Simulation summary

crystal, symmetry, method, remark, calculated band gap [eV], experiment
Ga₄BaK₂Si₈Te₂₄, P422, DFT-HSE06, -, 0.76, -
In3Si4S3, P-3m1, DFT-HSE06, -, 1.54, -
Cu₂La₂SrO₆, I4/mmm, DFT-r2SCAN, -, 0.61, -
W₂In₆TeO₁₈, P321, DFT-HSE06, -, 3.97, -
CaO2, Pa-3, DFT-HSE06, -, 5.83, -
MnVP, P4/nmm, DFT-HSE06, -, 0.00, -
GdLi₃₁PO₈Cl₁₅, P4mm, DFT-r2SCAN, -, 2.20, -
AlGaAc₂O₆, P2₁/m, DFT-HSE06, -, 5.11, -
Be2Ge2As3P, C2, DD-r2SCANH with spin-orbit coupling, -, 1.26, -
ZrAg₂SiO₅, Pnna, DFT-r2SCAN, -, 1.61, -
TiAlLaSrO₆, Pmmm, DFT-r2SCAN, -, 2.83, -
Mg2GaSbO6, R3, DFT-HSE06, -, 5.11, -
CsAt, Pm-3m, DFT-HSE06, -, 3.86, -
Rh₃Y, R-3m, DFT-r2SCAN, -, 0.00, "Rh3Y (CeNi3 type, P63/mmc): band gap = 0 eV (a metal, no gap)"
Cs12Ag6Bi5AuCl36, C2/m, DFT-HSE06, -, 1.28, -
Ni₂TaTeSe, Pnma, r2SCAN+rVV10, -, 0.00, -
orthorhombic TiCaO₃, -, DFT-HSE06, -, 3.95, band gap = 3.4 eV (single crystal)
Al₃BC, R3m, DFT-HSE06, -, 0.12, -
Sc₂₇GeN₂₅, P4mm, DFT-r2SCAN, -, 0.00, -
Hf₂Sc₈N₉, P-1, DFT-r2SCAN, -, 0.00, -
Al₄ScRbCTeSe₅, Cm, evGW0, -, 2.91, -
Pr4Ga2O9, P21/c, DFT-HSE06, 4f levels left out, 5.15, -
ThMo6As2Te6, R-3, DFT-r2SCAN, -, 0.00, -
SnZr₃O₈, P-43m, DFT-HSE06, -, 5.78, -
Mn3V3O8, P2/c, DFT-r2SCAN, -, 0.58, -
ZrHf₂O₆, Pca2₁, DFT-HSE06, -, 5.71, -
Bi3AsSe3, P21/m, HSEsol, -, 0.70, -
ScRbTe₂, R-3m, r2SCANh, -, 1.63, -
HgTbCsSe₃, Cmcm, DFT-HSE06, 4f levels left out, 2.33, -
Ga3SbBr6, P21, DFT-HSE06, -, 3.33, -
Mg₄B₆O₁₃, I-43m, DFT-HSE06, -, 6.74, -
ordered Hf₀.₂₅Ti₀.₇₅O₂, P-1, G0W0 with spin-orbit coupling, -, 4.05, -